Calculated properties

At the SOGGA level, hexagonal SrPdAs (P6̄m2) shows a volume of 22.9 Å³ per atom.

According to PBEsol, tetragonal CaTiRhP₂ (I4̄m2) has a volume of 16.5 Å³ per atom.

According to PET-OMat-S (machine-learned potential), rhombohedral MnIn₂SnO₆ (R3) (+3% biaxial strain in the (10-10) plane) has a volume of 13.3 Å³ per atom.

At the PET-OMAD-S (machine-learned potential) level, trigonal CsGeBiBr₆ (P312) shows a volume of 40.7 Å³ per atom.

At the HSE06 level, InGa4PAs4 (R3m) shows a volume of 23.4 Å³ per atom.

At the MACE-MPA-0 (machine-learned potential) level, tetragonal La₂ScO₂ (I4/mmm) (remark: doubtful: it relaxed to a cell whose proportions differ from the given one's by over 8%) shows a volume of 26.2 Å³ per atom.

According to MS-PBEl, trigonal HgSiSe (P3m1) (at 1 GPa) has a volume of 22.1 Å³ per atom.

According to PET-OMAD-S (machine-learned potential), hexagonal NbRuGe (P6̄m2) has a volume of 15.1 Å³ per atom.

At the optPBE-vdW level, MnP-type PdGe (Pnma) shows a volume of 16.8 Å³ per atom. Measurements on it find a volume of 15.75 Å³/atom (diffraction).

According to r2SCAN+D3(BJ), hexagonal nitrogen (P6₃/mmc) (remark: doubtful: two programs disagree under rev-vdW-DF2) has a volume of 20.1 Å³ per atom.

According to PBEsol, tetragonal Ba₂HgSe₂F₂ (P4̄m2) has a volume of 24.2 Å³ per atom.

According to PBEsol, cubic iron (Fm3̄m) (+1.5% uniaxial strain along [111]) has a volume of 10.0 Å³ per atom. In experiments on unstrained Fe (Fm-3m), the volume is 11.58 Å³/atom (diffraction).

At the optB88-vdW level, orthorhombic Au₆Cu₂Zn (Fmmm) shows a volume of 16.3 Å³ per atom.

At the PET-MAD-S 1.6 (machine-learned potential) level, Pb2Cd3SeTe4 (Cm) shows a volume of 37.3 Å³ per atom.

At the PBEsol level, monoclinic Pd₈Sn₃ (C2/m) (+3% uniaxial strain along [100]) shows a volume of 16.0 Å³ per atom.

At the PBEsol level, Sc2Hf3N4 (P-3m1) shows a volume of 12.5 Å³ per atom.

According to optB88-vdW, monoclinic C₅H₄N₂O₂ (P2₁/m) (-1% uniaxial strain along [010]) has a volume of 9.5 Å³ per atom. When unstrained C5H4N2O2 (P21/m) is measured, the volume is 10.17 Å³/atom (293 K, diffraction).

According to PET-OMat-S (machine-learned potential), monoclinic Na₃CrH₆ (C2/m) has a volume of 11.5 Å³ per atom.

At the PET-OMAD-S (machine-learned potential) level, tetragonal V₂MoGe₂ (P4/mbm) shows a volume of 14.1 Å³ per atom.

According to MACE-MPA-0 (machine-learned potential), trigonal Zr₃Si₅C₈ (P3m1) has a volume of 12.7 Å³ per atom.

According to PET-MAD-S 1.6 (machine-learned potential), rhombohedral silver aluminium sulfide (R3m) has a volume of 18.4 Å³ per atom. In the lab, AgAlS2 (P3m1) shows a volume of 18.14 Å³/atom (diffraction).

At the HSE06 level, MnCo2Al (Fm-3m) (remark: doubtful) shows a volume of 13.4 Å³ per atom.

At the r2SCAN level, orthorhombic bismuth niobate (Cmc2₁) (-1% uniaxial strain along [100]) shows a volume of 13.9 Å³ per atom. In the lab, unstrained BiNbO4 (P-1) shows a volume of 13.55 Å³/atom (diffraction).

According to r2SCAN, Hg2Ga3AlIn2 (Immm) has a volume of 22.1 Å³ per atom.